Simulation summary

In the lab, SrS (Fm-3m) shows a volume of 27.26 Å³/atom (diffraction). We ran r2SCAN on rock-salt SrS and found that its average volume per atom is 27.7 A^3/atom.